Simulation summary

[PET-OMat-S (machine-learned potential)] RbKCaSnO4 (P2/m), +3% biaxial strain in the (001) plane: volume = 17 Å³ per atom
[HSE] Pd2Ni2W (Cm, #8): volume = 13 Å³ per atom
[r²SCAN] InCu2Bi (Pm), at 8 GPa: volume = 18 Å³ per atom
[GGA-PBEsol] V2AlC MAX phase (P63/mmc), -0.5% biaxial strain in the (10-10) plane: volume = 12 Å³ per atom
[GGA-PBEsol] NbV2Pd3 (P4/mmm): volume = 14 Å³ per atom
[r²SCAN] Lu2AsTe (R-3m, #166): volume = 25 Å³ per atom
[OFR2] PdYP (P6_3/mmc, #194), +2% isotropic strain within the (0001) plane: volume = 19 Å³ per atom
[r2SCAN+rVV10] HgCu2Sr2O2Se2 (I4/mmm, #139): volume = 18 Å³ per atom
[DFT-LDA] SnTl2Se2O8 (R-3m): volume = 15 Å³ per atom
[CHGNet 0.3.0 (machine-learned potential)] CoV (P2_1/m, #11): volume = 12 Å³ per atom
[r2SCAN+rVV10] InBi3Se3Te3 (R3m, #160): volume = 31 Å³ per atom
[r²SCAN] La2Y2O (P4/mmm, #123): volume = 26 Å³ per atom
[PET-OMAD-S (machine-learned potential)] ordered In0.8Al0.2As (R3m, #160): volume = 27 Å³ per atom
[r2SCAN+D3(BJ)] InBi2SbTe6 (Cm, #8): volume = 34 Å³ per atom
[HSE] InCdMg (F-43m, #216): volume = 25 Å³ per atom
[r²SCAN] Sc2Al3AgSe8 (Imm2): volume = 23 Å³ per atom
[r²SCAN] V2Ta5 (R-3m, #166): volume = 17 Å³ per atom
[HSE] Zr2N2O (I4/mmm, #139): volume = 18 Å³ per atom
[r²SCAN] SrSWO6 (P3, #143): volume = 14 Å³ per atom
[GGA-PBEsol] Ga4P2AsSb (P3m1): volume = 23 Å³ per atom
[MACE-MPA-0 (machine-learned potential)] AlCoSi (P2_1/m, #11), external pressure of 9 GPa: volume = 13 Å³ per atom
[HSEsol] Au2CaSi2 (Fmmm, #69): volume = 18 Å³ per atom; vs experiment: Au2CaSi2 (I4/mmm): volume 18.70 Å³/atom (diffraction)
[r2SCAN+D3(BJ)] Zr3TiS8 (R-3m), at 2 GPa: volume = 21 Å³ per atom
[GGA-PBEsol] Zn3Cd3SeTe5 (P3m1, #156), ε_[0001] = +1%, uniaxial: volume = 30 Å³ per atom